Simulation summary

crystal, symmetry, case, method, remark, result, measured
orthorhombic chromium monoboride, -, +3.6% shear strain between [100] and [010], HSE06, -, theoretical VBM–CBM gap 0.00 eV, "unstrained CrB (orthorhombic, Bf type, Cmcm): band gap 0 eV (metallic, no gap)"
TiAgB, "Cmcm, No. 63", +2.4% biaxial strain in the (100) plane, r²SCAN, without LO-TO splitting, maximum zone-center phonon frequency (no LO-TO splitting) 774 1/cm, -
ordered In₀.₂₅Al₀.₇₅P₀.₅Sb₀.₂₅As₀.₂₅, "Cm, No. 8", -, PBEsol, -, K_0 69 GPa, -
MgSc2Ir, Fm-3m, -, PET-OMAD-S (machine-learned potential), -, heat of formation -0.56 eV atom⁻¹, -
Ga₃P₂Sb, "I4̄m2, No. 119", at 3 GPa, LDA, -, volume 21.6 Å3/atom, -
antifluorite magnesium silicide, -, at 6 GPa, revTPSS, -, volume 19.4 Å3/atom, Mg2Si (Fm-3m) at ambient pressure: volume 21.22 Å³/atom (diffraction)
Ta₂NbRu, "P4/mmm, No. 123", -, HSEsol+SOC, -, theoretical VBM–CBM gap 0.00 eV, -
ordered In₀.₈Ga₀.₂P₀.₆As₀.₄, "R3m, No. 160", -, MACE-MPA-0 (machine-learned potential), -, minimum optical phonon frequency ω_min at the Γ point (imaginary modes negative) 33.71 1/cm, -
Zr₂Ni₂Sn, "Cmmm, No. 65", -0.75% biaxial strain in the (010) plane, SevenNet-l3i5 (machine-learned potential), without LO-TO splitting, maximum zone-center phonon frequency (no LO-TO splitting) 224 1/cm, -
BaCO3, R3m, +0.5% biaxial strain in the (0001) plane, HSE06, -, perpendicular strain ε_⊥ along the (0001) normal -0.709 %, -
YScGeO₅, "C2/c, No. 15", -, r²SCAN, -, volume 12.6 Å3/atom, -
Cs₂NaAsCl₆, "Fm3̄m, No. 225", -, HSE06, -, highest Γ-point phonon frequency of the simulation cell 274.3 1/cm, -
Cs2SrMnI2Br4, I4/mmm, -, r²SCAN+rVV10, -, heat of formation -2.01 eV atom⁻¹, -
In₅NAs₃Sb, "R3m, No. 160", at 0.5 GPa, BEEF-vdW, -, volume 28.3 Å3/atom, -
Mg₂NH, "R3̄m, No. 166", -, r²SCAN, -, length of lattice vector a 3.168 Å; c-axis lattice parameter 15.24 Å; mass per unit volume 2.393 g cm⁻³; average nearest-neighbour interatomic distance 2.165 Å, -
blue gold (AuIn₂), -, "+1.6% uniaxial strain along [111], other dimensions held", AM05, -, minimum optical phonon frequency ω_min at the Γ point (imaginary modes negative) 113.3 1/cm, -
CuFeSb, "P4/nmm, No. 129", -, optB86b-vdW, -, theoretical VBM–CBM gap 0.00 eV, -
Zr₂CN, "P3m1, No. 156", -, rev-vdW-DF2, -, theoretical VBM–CBM gap 0.00 eV, -
Ca3N2, P-3m1, "+2.4% biaxial strain in the (10-10) plane, other dimensions held", GW (G0W0 from r²SCAN), -, theoretical VBM–CBM gap 2.41 eV, "unstrained Ca3N2 (α, anti-bixbyite, Ia-3): band gap 1.55 eV"
A15 Ta₃Sb, -, -, OFR2, -, volume 18.1 Å3/atom, volume 18.24 Å³/atom (diffraction)
Al₄AsBi₃, "Pmm2, No. 25", -, LDA, -, minimum optical phonon frequency ω_min at the Γ point (imaginary modes negative) 41.84 1/cm, -
SnPS3, R-3, -1% uniaxial strain along [11-20], r²SCAN+rVV10, without LO-TO splitting, maximum zone-center phonon frequency (no LO-TO splitting) 561 1/cm, -
CaPtGeH, "P4/nmm, No. 129", -, PBEsol, -, heat of formation -0.70 eV atom⁻¹, -
ordered W₀.₅Mo₀.₅Se₂, "Cm, No. 8", at 6 GPa, vdW-DF-cx, -, volume 18.4 Å3/atom, -